{"formula": "orthorhombic Al2W3O12", "xc": "RPBE", "highest phonon at Γ with LO-TO splitting [cm⁻¹]": 1005}
{"formula": "6H-perovskite Ba3MgSb2O9", "xc": "r²SCANh", "electronic permittivity": 3.56}
{"formula": "stibnite Sb2S3", "sg": "Pnma", "xc": "r2SCAN meta-GGA", "bulk modulus [GPa]": 22, "experiment": "bulk modulus = 27.2 GPa (300 K, synchrotron powder XRD)"}
{"formula": "Cs2Ag2TiS4", "sg": "P4_2/mcm, tetragonal", "xc": "r²SCAN+rVV10", "formation energy [eV per atom]": -1.20}
{"formula": "wurtzite MgTe", "sg": "P63mc", "xc": "vdW-DF2", "volume [Å³ per atom]": 35.9, "experiment": "volume = 32.42 Å³/atom (diffraction)"}
{"formula": "half-Heusler YNiSb", "xc": "GGA-PBE", "formation energy [eV per atom]": -0.91}
{"formula": "CeCoIn5", "sg": "P4/mmm, tetragonal", "xc": "rVV10", "spin moment of Ce [μB]": 0.73, "spin moment of Co [μB]": 0.13}
{"formula": "rock-salt YbTe", "xc": "GGA-PBE", "isotropic shear modulus [GPa]": 27.3, "isotropic Young's modulus [GPa]": 66.1, "isotropic Poisson's ratio": 0.209, "elastic constant C11 [GPa]": 99.4, "elastic constant C12 [GPa]": 7.2, "elastic constant C13 [GPa]": 7.2}